DFT results

C5 Pb2 Si3 [C2, monoclinic], neutral carbon vacancy defect (site 2 of 3), 30-atom cell, from the pure elements | AM05 (remark: doubtful: it includes the strain energy of another functional's geometry) | formation energy: 0.9 eV
strontium orthotitanate [Fmmm, orthorhombic], neutral strontium vacancy defect, under -2% of biaxial strain in the (110) plane (on the ordered crystal's own axes), 35-atom cell, from the pure elements | PET-OMat-S (machine-learned potential) | formation energy: 7.6 eV
WSiC2 [P3m1], (11-20) surface, 6.2 Å film | PBE (remark: doubtful: it includes the strain energy of another functional's geometry) | surface energy: 2.0 J/m²
Pt1 S2 Se2 Sn1 [P3m1, trigonal] | HSE06@PBE | calculated widest gap near the Fermi level: 0.892 eV | calculated gap between filled and empty levels: 0.892 eV
zirconium titanate(100) surface [C2/m, monoclinic], 5.1 Å film | PBEsol | electron affinity: 3.5 eV
C1 Ge1 Si2(010) surface [Cm, monoclinic], 6.9 Å film | PBE | calculated smallest direct gap: 0.453 eV
NaAuF4 [I4/mcm], neutral F vacancy, 24-atom cell | HSE06@PBE (remark: doubtful) | calculated widest gap near the Fermi level: 2.449 eV
4H-gallium(II) selenide, two-dimensional crystal, 1 layer | HSE06@PBE | calculated band gap: 2.8 eV [experiment: GaSe (P63mc): band gap 3.5 eV (film, 1 layer, 77 K, scanning tunnelling spectroscopy)]
magnesium cerium lutetium germanide MgCeLuGe2 [Cmmm, orthorhombic], silicon substitutional on germanium (next to 4 Ce, 1 Ge, 2 Lu and 2 Mg), 12.5% Si | PBEsol (remark: doubtful) | density of states within about 0.4 eV of the Fermi level: 1.282 states/eV per atom | spin polarisation near the Fermi level: 40.43 %
lanthanum yttrium oxide(11-20) surface [P3m1, trigonal], 7.6 Å film | PBE0@PBE | electron affinity: 0.8 eV
1T-HfSe2 [P-3m1], sheet, 3 layers | r2SCAN | ionization potential: 5.8 eV
lanthanum yttrium lutetium oxide La2YLuO6 [Cm, monoclinic] | PBE (remark: doubtful) | hole mass (harmonic mean over directions): 1.253 m_e
intermetallic Co4Pd3, thin (100)-oriented layer, about 10 Å thick ({211} on the underlying cubic axes), with Ir for the outermost Pd | LDA | net magnetic moment: 1.2 μB per atom
Ge7 Si3 [Cm, monoclinic], neutral silicon vacancy defect (site 1 of 2), 30-atom cell, Ge-rich | LDA (remark: doubtful: it includes the strain energy of another functional's geometry) | formation energy: 2.6 eV
titanium tantalum vanadium carbide Ti6TaVC4 [Cm, monoclinic], hafnium substitutional on titanium (site 4 of 4), 1 in 12 | PBE | substitution energy: 0.2 eV
yttrium lutetium scandium oxide YLuSc2O6 [R3, rhombohedral] | PBEsol | formation energy: -3.6 eV per atom
rock-salt barium telluride(110) surface, 12.5 Å film | PBE+D3 | surface energy: 0.7 J/m²
rock-salt europium(II) oxide(110) surface, 8.8 Å film | PBEsol | mean distance to the nearest neighbour: 2.379 Å | distance between the film's outermost nuclei: 7.066 Å | shortest distance between two atoms: 2.287 Å
scandium indium aluminum nitride ScInAlN3 [P3m1, trigonal], (11-20) facet, 9.4 Å film | LDA | ionization potential: 4.9 eV
Al7 As2 In1 P4 Sb2 [Cm, monoclinic] | PET-OMAD-S (machine-learned potential) | formation energy: -0.3 eV per atom
tantalum niobium carbide TaNbC2 [P4/mmm, tetragonal] | optB88-vdW | density of states within about 0.4 eV of the Fermi level: 0.338 states/eV per atom
bcc iron(111) surface [Im-3m, cubic], 4.1 Å film | PET-OMat-S (machine-learned potential) | surface energy: 2.7 J/m² [experiment: Fe (Im-3m): mean surface energy 2.1 J/m² (generally measured just below the melting point)]
B2 N1 P1 [Cm, monoclinic], carbon substitutional on nitrogen (site 2 of 3), 1 in 6 | PBE | lattice constant a: 15.04 Å | lattice constant b: 2.850 Å | lattice constant c: 5.139 Å | mean distance from the doped site to its 4 nearest neighbours: 1.659 Å | change in volume per atom: -0.124 %
intermetallic NiPt(11-20) surface [P-6m2, hexagonal], 6.7 Å film | MEAM (force field) | surface energy: 2.0 J/m²
hafnium chromium nitride Hf2CrN3 [P-3m1, trigonal], (10-10) facet, 8.2 Å film | RPBE (remark: doubtful: it includes the strain energy of another functional's geometry) | surface energy: 2.3 J/m²
NbVO5 [Cm], (010) surface, 3.7 Å film | RPBE (remark: doubtful: it includes the strain energy of another functional's geometry) | surface energy: 0.4 J/m²
Br1 Na1 O3(001) surface [P2_13, cubic], 10.0 Å film | PBEsol | surface energy: 0.2 J/m²
Ge1 Si1 W1 [Amm2, orthorhombic], neutral germanium vacancy defect (next to 2 Ge, 3 Si and 5 W), 24-atom cell, from the pure elements | PET-MAD-S 1.6 (machine-learned potential) | formation energy: 1.2 eV
cadmium zinc sulfide CdZnS2 [R3m, rhombohedral], (11-20) facet, 7.9 Å film | HSE06@PBE | ionization potential: 6.8 eV
K2 O6 Sb1 Ta1 [P4/mmm, tetragonal], nitrogen substitutional on oxygen (next to 2 Ta), 3.33% N | r2SCAN | lattice constant a: 3.990 Å | lattice constant c: 7.934 Å | mean distance from the doped site to its 2 nearest neighbours: 2.030 Å | change in volume per atom: 0.537 %
hafnium tin sulfide HfSnS4 [I4_1/a, tetragonal] | SevenNet-l3i5 (machine-learned potential) | volume: 21 Å³ per atom
CuPt-ordered InGaAs2(11-20) surface [R3m, rhombohedral], 6.2 Å film | PBEsol | electron affinity: 4.7 eV